## orthorhombic Sn3Ag2Y2 [Cmcm]
r2SCAN meta-GGA results
interband imaginary permittivity ε″ at 0.5 eV: 47
interband imaginary permittivity ε″ at 0.75 eV: 27
interband imaginary permittivity ε″ at 1 eV: 23
interband imaginary permittivity ε″ at 1.25 eV: 23
interband imaginary permittivity ε″ at 1.5 eV: 25
interband imaginary permittivity ε″ at 2 eV: 23

## monoclinic Au8Cu3 [C2/m]
r2SCAN meta-GGA results
volume-normalized absorption cross section of a small nanosphere in water (400–700 nm): 31 μm²/μm³
volume-normalized absorption cross section of a small nanosphere in water (700–1350 nm): 1.4 μm²/μm³

## Ba6Ge2ON [Fm-3m]
r2SCAN+rVV10 results
remark: metallic, and in good metals electrons carry most of the heat
bulk/shear modulus ratio: 1.73
longitudinal sound velocity: 3.74 km/s
vt: 2.14 km/s
mean acoustic wave velocity: 2.38 km/s
Debye temperature (ΘD): 225 K
minimum lattice contribution to the thermal conductivity: 0.45 W/(m K)

## CaAl3 [P63/mmc]
r2SCAN meta-GGA results
ωp: 4.21 eV
root-mean-square Fermi velocity: 5.48 ×10⁵ m/s
ρ0 × λ: 16.5 ×10⁻¹⁶ Ω m²
ħω_p,min: 4.07 eV
largest principal value of ωp: 4.48 eV
ρλ product along the best axis: 15.7 ×10⁻¹⁶ Ω m²

## monoclinic Ga3In4Zn [C2/m]
r2SCAN meta-GGA results
remark: elastically unstable
stiffness matrix element C44: 18.4 GPa
stiffness matrix element C55: 2.0 GPa
stiffness matrix element C66: 0.1 GPa
stiffness matrix element C15: 3.6 GPa
stiffness matrix element C25: 0.9 GPa
stiffness matrix element C35: -2.4 GPa

## trigonal W2NaRb3O8 [P-3m1]
r2SCAN meta-GGA results
first-order pressure coefficient of the electronic gap: 114 meV/GPa
calculated dE_g/d ln V: -3.31 eV
calculated direct band gap deformation potential ∂Eg,dir/∂ln V: -3.38 eV
incompressibility K: 29.0 GPa

## tetragonal In2Cu2PtNiZr2 [P-4m2]
r2SCAN meta-GGA results
bare conduction-electron plasma energy Ep: 3.21 eV
lowest plasmon energy: 13.81 eV
αs (opaque sample): 49 %
VLT (10 nm film): 30 %
hyperbolic spectral bandwidth Δ(ħω): 0.00 eV
mean imaginary dielectric constant ε₂ due to interband transitions at wavelengths of 800 to 2500 nm: 27

## Sr2YNi2AlO7 [Ima2]
r2SCAN+U results
ΔE_hull: 54 meV atom⁻¹
calculated density: 5.17 g/cm^3

## Cu2MnSnSe2S2 [C2]
r2SCAN meta-GGA results
formation enthalpy: -0.55 eV per atom

## orthorhombic SnPt2Mg3 [Pmc21]
r2SCAN meta-GGA results
volume-normalized absorption cross section of a small nanosphere in water (400–700 nm): 21 μm²/μm³
volume-normalized absorption cross section of a small nanosphere in water (700–1350 nm): 3.3 μm²/μm³

## orthorhombic PuMn2S4 [Cmcm]
HSE06 hybrid DFT results
calculated bandgap Eg for a single spin orientation: 2.02 eV

## C8H14O5 [P21]
r2SCAN+rVV10 results
splitting of the top two valence bands: 0.04 eV

## monoclinic Sn3Rh4Te [Pm]
r2SCAN meta-GGA results
K0: 139 GPa

## FePd2 [I4/mmm]
r2SCAN meta-GGA results
interband imaginary permittivity ε″ at 3 eV: 13
interband imaginary permittivity ε″ at 5 eV: 5.2

## SrAg2P2 [I4/mmm]
r2SCAN meta-GGA results
DOS(EF): 0.30 per eV per atom

## monoclinic TlLi4SbO6 [C2]
r2SCAN meta-GGA results
average Bader charge of Li: 0.91 e
average Bader charge of Tl: 1.56 e
average Bader charge of Sb: 2.97 e
average Bader charge of O: -1.36 e

## monoclinic Bi2Ba6PN [P21/c]
r2SCAN+rVV10 results
G: 15.0 GPa
Young modulus: 39.1 GPa
Poisson's ratio (μ): 0.30
calculated density: 5.59 g/cm^3
incompressibility K: 33.2 GPa
Ranganathan–Ostoja-Starzewski anisotropy index: 0.45

## hexagonal calcium fluoride [P-62m]
r2SCAN shifted to the HSE06 gap results
zero-frequency electronic refractive index: 1.51
ε∞: 2.27
RI at 589 nm: 1.51
long-wavelength refractive-index anisotropy: 0.011
double refraction for 589 nm light: 0.012
Abbe value: 110
measured: CaF2 (Fm-3m): size of the birefringence 0.0025 (evaporated film, from columnar microstructure, optic axis normal to film); CaF2 (cubic, Fm-3m): refractive index 1.4338 (single crystal, at 589 nm, 298 K); CaF2 (fluorite, Fm-3m): electronic permittivity 2.05 (300 K, FT-IR reflectivity and transmittance with Lorentz fit)

## hexagonal In3Au2Ti3 [P-62m]
r2SCAN meta-GGA results
450 nm reflectance: 49 %
550 nm reflectance: 53 %
633 nm reflectance: 54 %
650 nm reflectance: 54 %

## monoclinic Sn4In4Mg3 [C2/m]
r2SCAN meta-GGA results
interband imaginary permittivity ε″ at 0.5 eV: 189
interband imaginary permittivity ε″ at 0.75 eV: 109
interband imaginary permittivity ε″ at 1 eV: 69
interband imaginary permittivity ε″ at 1.25 eV: 43
interband imaginary permittivity ε″ at 1.5 eV: 28
interband imaginary permittivity ε″ at 2 eV: 16

## monoclinic Ni8LaSi3 [C2/c]
r2SCAN meta-GGA results
(ρλ)_max (worst transport axis): 26.2 ×10⁻¹⁶ Ω m²

## trigonal RhCoKF6 [P312]
HSE06 hybrid DFT results
calculated band gap: 4.25 eV

## orthorhombic Al4Ga3Zn [Imm2]
r2SCAN meta-GGA results
average Bader charge of Zn: -0.69 e
average Bader charge of Ga: -0.61 e
average Bader charge of Al: 0.63 e

## Ca2LaRuO6 [P21/c]
r2SCAN meta-GGA results
electron effective mass: 5.00 m₀